crystal & symmetry & case & observed & method & remark & result \\
\hline
Ti2RuSi2 & P4/mbm & (100) surface, 12.3 Å film & - & r²SCAN & - & specific surface energy 2.4 J m⁻² \\
cubic Pt$_{7}$Cu & Fm-3m, no. 225 & Re at the Pt position (RePt) (next to 12 Pt), 1-in-28 replacement & - & r2SCAN+rVV10 & doubtful & substitution energy E$_{sub}$ -1.1 eV \\
monoclinic KAuBr$_{3}$ (100) & C2/m, no. 12 & 10.8 Å thick & - & HSE06 & - & computed E$_{g}$ (direct) 1.315 eV \\
orthorhombic Nb$_{2}$WGe$_{6}$ & C222, no. 21 & - & - & HSE06 & - & computed band-gap energy 0.0 eV \\
ScI3 & - & Ti substituting for Sc in a sheet, 1 in 8 & - & r²SCAN & - & substitution energy E$_{sub}$ 2.0 eV \\
rhombohedral ordered Cd$_{0.5}$Hg$_{0.5}$S$_{0.25}$Te$_{0.75}$ (11-20) & R3m, no. 160 & 11.2 Å thick & - & r²SCAN & - & specific surface energy 0.2 J m⁻² \\
monoclinic CdClI & P2$_{1}$/m, no. 11 & atomically thin sheet, 1 ML & - & MVS & - & computed E$_{g}$ (direct) 4.107 eV \\
Ag3Cu7 & P4/mmm & - & - & PET-MAD-S 1.6 (machine-learned potential) & - & elastic constant C$_{44}$ 69.65 GPa; isotropic Poisson ratio (VRH) 0.385; longitudinal wave velocity of the polycrystalline aggregate 4.022 km s⁻¹; polycrystalline shear wave velocity 1.740 km s⁻¹; elastic Debye temperature θ$_{D}$ 247.4 K \\
tetragonal TiFePt$_{14}$ & P4/mmm, no. 123 & neutral Pt vacancy (VPt) (site 5 of 5), 32-atom host supercell, chemical potentials taken from the elemental phases & - & MACE-MPA-0 (machine-learned potential) & - & E$_{form}$ 1.4 eV \\
trigonal Mg$_{2}$Pd$_{4}$In$_{3}$ & P-3m1, no. 164 & - & - & HSE06 & - & electronic density of states near the Fermi level (within about 0.2 eV) 0.311 states/eV per atom \\
rhombohedral V$_{3}$Mo$_{3}$Sb$_{2}$ (10-10) & R32, no. 155 & 10.1 Å thick & - & LDA & doubtful: it includes the strain energy of another functional's geometry & specific surface energy 2.5 J m⁻² \\
rhombohedral Mn$_{3}$Sn$_{2}$S$_{2}$ & R-3m, no. 166 & neutral Mn vacancy (VMn), 28-atom host supercell, chemical potentials taken from the elemental phases & - & r²SCAN & doubtful: it includes the strain energy of another functional's geometry & E$_{form}$ 0.5 eV \\
trigonal HgBi$_{2}$ (10-10) & P-3m1, no. 164 & 11.7 Å thick & - & rVV10 & - & electronic density of states near the Fermi level (within about 0.2 eV) 0.521 states/eV per atom \\
SrPo & Fm-3m & - & volume 39.23 Å³/atom (diffraction) & PBEsol & - & atomic volume 39 Å^3/atom \\
FePt2 & I41/amd & (001) surface, 5.7 Å film & - & PBEsol+SOC & - & specific surface energy 2.6 J m⁻² \\
tetragonal Co$_{2}$Zn$_{2}$Ga & P4/mbm, no. 127 & - & - & r²SCAN & - & bulk modulus B 147 GPa \\
D019 Ti3In & P63/mmc & Si substituting for In, 1 in 6 & - & LDA & - & electronic density of states near the Fermi level (within about 0.4 eV) 1.232 states/eV per atom \\
pyrite NaO$_{2}$ (110) & - & 7.7 Å thick & - & rVV10 & - & electron affinity 3.2 eV \\
monoclinic Li$_{6}$Ni$_{2}$Ag & C2/m, no. 12 & - & - & HSE06 & - & computed band-gap energy 0.0 eV \\
trigonal Nb$_{2}$W$_{3}$Si$_{3}$C$_{8}$ & P3m1, no. 156 & - & - & HSEsol & - & electronic density of states near the Fermi level (within about 0.4 eV) 0.316 states/eV per atom; G$_{H}$ 69.72 GPa; E$_{VRH}$ 190.4 GPa; elastic constant C$_{11}$ 363.0 GPa; elastic constant C$_{12}$ 126.4 GPa; elastic constant C$_{13}$ 180.9 GPa \\
monoclinic NbMo$_{2}$Al$_{8}$ (100) & C2/m, no. 12 & 9.1 Å thick & - & HSE06 & - & computed band-gap energy 0.0 eV \\
rhombohedral CsLaIn$_{2}$Br$_{6}$ & R3, no. 146 & neutral In vacancy (VIn) (site 1 of 2), 30-atom host supercell, chemical potentials taken from the elemental phases & - & r²SCAN & - & E$_{form}$ 1.2 eV \\
monoclinic Nb$_{3}$Ni$_{5}$Sb$_{5}$ & C2, no. 5 & - & - & SevenNet-l3i5 (machine-learned potential) & - & heat of formation -0.2 eV/atom \\
Ta5Ru & C2/m & (100) surface, 14.5 Å film & - & PBEsol & - & E$_{vac}$ − E$_{F}$ 4.1 eV \\